Computed values

Compound, Space group, System, Theory, Remark, Result, lab value
Pd, -, -, r2SCAN+rVV10, -, density of states within about 0.2 eV of the Fermi level 2.034 states/eV per atom; mean Fermi velocity 2.960 10⁵ m/s, -
Ga2AsBi, "P-4m2, tetragonal", at 0.5 GPa, SCAN, -, density of states within about 0.2 eV of the Fermi level 0.390 states/eV per atom; mean Fermi velocity 10.41 10⁵ m/s, -
KSc2CuO4, "C2/m, monoclinic", at 4 GPa, DFT-PBEsol, -, calculated smallest direct gap 2.848 eV, -
AlN, -, +0.75% (0001) biaxial strain, AM05, -, volume 10.6 Å³/atom, unstrained AlN (P63mc): volume = 10.43 Å³/atom (diffraction)
Ba2SrV6O18, "C222, orthorhombic", -, PBE+U, -, lattice constant a 8.490 Å; lattice constant b 12.84 Å; lattice constant c 8.010 Å, -
InGaAl2O6, "R3, rhombohedral", "+2.4% equibiaxial strain in (0001), other strain components zero", DFT-PBE, -, "hole mass (harmonic mean over directions) 2.280 m_e; energy relative to the unstrained cell 16.48 meV/atom; mean in-plane stress, positive in tension 10.89 GPa", -
Ni5S8, "C2/m, monoclinic", -, DFT-PBE, -, density 4.522 g/cm³; mean distance to the nearest neighbour 2.266 Å; lattice constant a 10.12 Å; lattice constant b 6.779 Å; lattice constant c 7.669 Å; β of the conventional cell 129.9 °, -
MoSe2, -, "2D sheet, uniaxially strained in-plane by +2.4%, normal to a shortest lattice vector, remaining dimensions unchanged", DFT (LDA), without LO-TO splitting, highest zone-center phonon frequency 356 cm-1, -